1. CdI2-type SnSe2, ultrathin sheet, 3 layers thick: PBE+D3(BJ) calculated direct gap E_g,dir 0.935 eV [measured: bulk SnSe2 (P-3m1): smallest direct gap 1.62 eV (optical measurement)]
2. rock-salt SnSe (110) surface (Fm-3m), film 4.2 angstroms in thickness: DFT-PBE calculated direct gap E_g,dir 1.449 eV [measured: bulk SnSe (Pnma): smallest direct gap 1.3 eV (bulk)]